With r2SCAN, we obtain for AgPtRu2 (P3m1) ((0001) biaxial strain, ε = +1.5%) a strain normal to the (0001) plane of -1.100 %.
Calculations on C2Nb2TaV (Cm) (+1.2% uniaxial deformation along [100]) with r2SCAN yield a lattice constant a of 11.17 Å, a lattice constant b of 3.072 Å, a lattice constant c of 5.308 Å, a density of 9.169 g/cm³, a mean distance to the nearest neighbour of 2.124 Å and a shortest distance from Ta to its first shell of neighbours of 2.152 Å.
Calculations on LaO8Ta2Y (P2) (+2.4% biaxial strain parallel to (001), zero out-of-plane strain) with PBE yield an energy relative to the unstrained cell of 11.36 meV/atom and a mean in-plane stress, positive in tension of 5.720 GPa.
Calculations on In6P5Sb (Cm) (+1% uniaxial deformation along [100]) with PET-OMAD-S (machine-learned potential) yield a volume of 27 Å³ per atom.
Calculations on TaWN2 (P3m1) (-1% uniaxial strain along [0001]) with WC yield a computed band gap of 0.0 eV.
With PBE, we obtain for BaCaV2O6 (P-6m2) (remark: doubtful) a density of states within about 0.2 eV of the Fermi level of 0.470 states/eV per atom and a spin polarisation near the Fermi level of 78.05 %.
Calculations on Mg2Zn3S5 (R3m) with MACE-MPA-0 (machine-learned potential) yield an energy of formation of -1.0 eV per atom.
Calculations on In5ScN6 (P31m) with r2SCAN yield a volume of 15 Å³ per atom.
Calculations on M'-LuTaO4 (P2/c) (+3% biaxial strain in the (001) plane, other dimensions held) with PBEsol yield a mean electron mass of 2.32 electron masses.
With LDA, we obtain for Na2O (Pn-3m) a volume of 20 Å³ per atom. In experiments on Na2O (Fm-3m), the volume is 14.25 Å³/atom (diffraction).
With HSE06, we obtain for a 2D sheet of HfS2 a computed band gap of 2.0 eV.
Calculations on a sheet of GaS (on the lattice of GaSe) with PBEsol yield a mean distance to the nearest neighbour of 2.394 Å, a height between the outermost atoms of 4.484 Å and a mean distance from the S site to its 3 nearest neighbours of 2.394 Å.